Computed values

| Crystal | Symmetry | System | Theory | Remark | Result | experimental value |
|---|---|---|---|---|---|---|
| Li2CrOF5 | Cm, #8 | on the lattice of Li2MoOF5 | DFT-r2SCAN | - | calculated bandgap 1.76 eV | - |
| Ti3MoCN3 | R3m, #160 | - | PET-MAD-S 1.6 (machine-learned potential) | - | enthalpy of formation -1.44 eV/atom | - |
| Sr4CaTe5 | I4/mmm | - | DFT-PBEsol | - | mh* (harmonic average over directions) 0.325 m_0; GH 22.38 GPa; Young's modulus E in the Hill approximation 55.74 GPa; second-order elastic constant C11 64.69 GPa; second-order elastic constant C12 33.69 GPa | - |
| Sn2PbGeSe8 | P2/m, #10 | +4.5% shear strain between [100] and [010] | r2SCAN+rVV10 | - | N(E) within ~0.4 eV of EF 0.485 states/eV per atom | - |
| MgZn3Se2STe | Cm | - | DFT-HSE06 | - | mass per unit volume 4.554 g/cm³; nearest-neighbor distance averaged over all atoms 2.458 Å; lattice parameter a 8.215 Å; cell parameter along the b axis 8.212 Å; unit-cell edge length c 5.816 Å; lattice parameter β (conventional cell) 90.49 deg | - |
| hexagonal gallium phosphide | - | -0.75% biaxial strain in the (10-10) plane | DFT-r2SCAN | - | unit-cell edge length c 6.289 Å; mass per unit volume 4.174 g/cm³; nearest-neighbor distance averaged over all atoms 2.349 Å; shortest bond length from Ga to its first coordination sphere 2.349 Å; longest center-to-vertex distance in the Ga coordination polyhedron 2.355 Å; (10-10) out-of-plane strain 0.393 % | GaP (P63mc): a = 3.842, c = 6.335 Å (nanostructure, synchrotron X-ray diffraction); unstrained GaP (zincblende, F-43m): density = 4.13 g/cm³ (300 K) |
| ordered SnCl1.5Br0.5 | Cmcm, #63 | - | rVV10 | - | calculated bandgap 2.55 eV | - |
| Ni2AgSb | Fm-3m, #225 | - | DFT-HSE06 | - | compression modulus 146 GPa | - |
| K2NaBi | P63/mmc | -1% biaxial strain in the (0001) plane | MACE-MPA-0 (machine-learned potential) | - | lowest ω_opt(Γ) (< 0 if imaginary) 31.11 cm⁻¹ | - |
| Ba4SeS2Te | Pmmm | +1.5% uniaxial strain along [001] | DFT-PBEsol | - | lowest ω_opt(Γ) (< 0 if imaginary) 38.28 cm⁻¹; mean high-frequency relative permittivity 5.464; n∞ (orientational average) 2.338 | - |
| antiperovskite La3InO | Pm-3m, #221 | - | r2SCAN+SOC | - | N(E) within ~0.2 eV of EF 0.588 states/eV per atom | - |
| BeSe | P42/mnm | - | DFT-r2SCAN | - | lattice parameter a 6.267 Å; unit-cell edge length c 3.666 Å; mass per unit volume 4.058 g/cm³; nearest-neighbor distance averaged over all atoms 2.213 Å; average distance between Se and its 4 nearest neighbours 2.237 Å | BeSe (sphalerite, F-43m): density = 4.315 g/cm³ |
| Sc3Zn2Ga | P-3m1 | +0.8% biaxial strain in the (0001) plane | DFT-HSE06 | - | lowest ω_opt(Γ) (< 0 if imaginary) 105.9 cm⁻¹ | - |
| AuSn2Sb | R-3m, #166 | - | DFT-HSE06 | without LO-TO splitting | maximum zone-center phonon frequency (no LO-TO splitting) 122 cm⁻¹ | - |
| HfZr3Mo4N4 | I4mm, #107 | - | MACE-MPA-0 (machine-learned potential) | - | compression modulus 274 GPa | - |
| CaYAgSSe2 | Cmcm | - | DD-RSH-CAM | - | calculated bandgap 2.61 eV | - |